Calculated properties

Formula	Symmetry	Functional	ΔEf [eV/atom]	observed
CuAu-ordered CuInS2	P-4m2	DFT (LDA)	-0.63	CuInS2 (I-42d): formation enthalpy -222 kJ/mol (give or take 0.034, from 902 to 1,110 K, by Knudsen-cell mass spectrometry)